BiSb3SeTe5 (No. 8), two-dimensional crystal, layer count 2
functional: PET-OMat-S+D3(BJ) (machine-learned potential)
cleavage energy Ecl: 0.41 J m-2

GaTe, neutral vacancy on the Ga sublattice in a sheet, +2.4% in-plane biaxial strain, 36-atom supercell, Te-rich conditions
functional: PBE
formation energy: 1.70 eV

ZnSiN2(11-20) slab (No. 160), slab thickness = 7.6 Å
functional: HSE06@PBE
calculated direct gap Eg,dir: 2.579 eV

ordered In0.75Al0.25P(11-20) slab (No. 156), slab thickness = 4.1 Å
functional: HSE06@PBE
calculated band gap: 2.75 eV
experiment: In0.75Al0.25P (alloy, P63mc): band gap 2.05 eV (nanostructure, 300 K, cathodoluminescence)

ordered Mg0.375Zn0.625O (No. 8), Al substituting for Zn (site 2 of 4), site fraction 1/10
functional: r2SCAN
substitution energy: -2.38 eV

ScAg2(110) slab (No. 139), slab thickness = 10.1 Å
functional: r2SCAN
remark: doubtful: it includes the strain energy of another functional's geometry
surface energy σ: 1.22 J m-2

ordered Ga0.5Al0.5P0.5Sb0.5 (No. 160)
functional: PBEsol
lowest optical-branch frequency at the BZ center (negative for an imaginary mode): 64.93 1/cm

ordered Sc0.125Ga0.125Al0.75N (No. 12), C substituting for N (next to 4 Al and 2 Ga), 4.17% C-doped
functional: PBEsol
a-axis lattice constant: 9.246 Å
b: 4.177 Å
cell length c: 8.253 Å
average distance from the dopant site to its 6 nearest neighbors: 2.061 Å
change in average atomic volume: 0.594 %

1T-HfSe2 (No. 164), two-dimensional crystal, layer count 4
functional: PBE+D3(BJ)
calculated band gap: 0.35 eV
experiment: bulk HfSe2 (P-3m1): band gap 1.1 eV

In3Ga2P5 (Imm2)
functional: LDA
volume: 22.7 Å³/atom

rocksalt ZrN(001) slab (No. 225), slab thickness = 9.1 Å
functional: revPBE
calculated band gap: 0.00 eV
experiment: bulk ZrN (Fm-3m): band gap 0 eV (a metal, no gap)

ordered Hf0.25Ti0.75N (No. 12)
functional: MACE-MPA-0 (machine-learned potential)
ΔHf: -1.78 eV atom⁻¹